Compound & Symmetry & System & Functional & Remark & Result & observed \\
\hline
RaCd2P2 & I4/mmm & - & PET-MAD-S 1.6 (machine-learned potential) & - & enthalpy of formation -0.64 eV per atom & - \\
tetragonal Nb$_2$Ta$_5$Ti & I4/mmm, #139 & - & GGA-PBEsol & - & density of electronic states g(E) within roughly 0.4 eV on either side of the Fermi level 1.395 states/eV per atom & - \\
LuBi2O4I & P4/mmm & - & r²SCAN & - & lattice parameter a 3.887 Å; lattice constant c 9.658 Å & a = 3.872, c = 9.546 Å (powder X-ray diffraction) \\
Ti4AuC2Sb & P-6m2 & (11-20) surface, 7.8 Å film & HSE06 & - & work function Φ 3.92 eV & - \\
tetragonal ZnCe$_2$BaS$_5$ & I4/mcm, #140 & point defect $\mathrm{P_{S}}$ (4-fold site), substituted fraction x = 1/20 & GGA-PBEsol & - & lattice parameter a 7.715 Å; lattice constant c 13.50 Å; average distance from the dopant site to its 4 nearest neighbors 2.860 Å; relative variation of the volume per atom -0.080 % & - \\
rhombohedral AlRu$_4$Ta$_3$ & R-3m, #166 & - & r²SCAN+rVV10 & - & density of electronic states g(E) within roughly 0.4 eV on either side of the Fermi level 0.741 states/eV per atom & - \\
tetragonal ordered WGe$_{0.8}$Si$_{1.2}$ & I4mm, #107 & - & MS0 & - & density of electronic states g(E) within roughly 0.4 eV on either side of the Fermi level 0.176 states/eV per atom & - \\
LaInO3 & P21/m & neutral O vacancy (site 3 of 3), 30-atom cell & HISS & - & calculated largest energy gap near the Fermi level 2.977 eV; calculated E$_{LUMO}$ − E$_{HOMO}$ 2.977 eV & - \\
(010)-oriented monoclinic AlGaBAs$_3$ surface & Cm, #8 & 3.8 Å thick film & PET-OMAD-S (machine-learned potential) & - & specific surface energy 0.62 J m-2 & - \\
(11-20)-oriented rhombohedral ordered BaSe$_{0.5}$Te$_{0.5}$ surface & R-3m, #166 & 4.8 Å thick film & PBEsol+D3 & - & ionization energy 4.19 eV & - \\
(100)-oriented tetragonal dicobalt boride surface & I4/mcm, #140 & 4.9 Å thick film & HSE06 & doubtful & work function Φ 3.57 eV & - \\
(100)-oriented tetragonal ZnScMg$_2$ surface & I4/mmm, #139 & 4.5 Å thick film & SOGGA & doubtful: it includes the strain energy of another functional's geometry & specific surface energy 1.16 J m-2 & - \\
orthorhombic LaCaSi$_2$ & Cmcm, #63 & - & MACE-MPA-0 (machine-learned potential) & without LO-TO splitting & top zone-centre optical mode 310 1/cm & - \\
(100)-oriented tetragonal Zn$_2$Rh$_2$Mg surface & P4/mbm, #127 & 13.8 Å thick film & GGA-PBEsol & - & work function Φ 4.38 eV & - \\
orthorhombic Mo$_2$CaO$_4$ & Cmcm, #63 & neutral point defect $\mathrm{O_{i}}$, supercell of 42 atoms & OFR2 & - & density of electronic states g(E) within roughly 0.4 eV on either side of the Fermi level 0.284 states/eV per atom & - \\
Nb3Te & Pm-3n & - & r²SCAN & - & density of electronic states g(E) within roughly 0.4 eV on either side of the Fermi level 0.512 states/eV per atom & - \\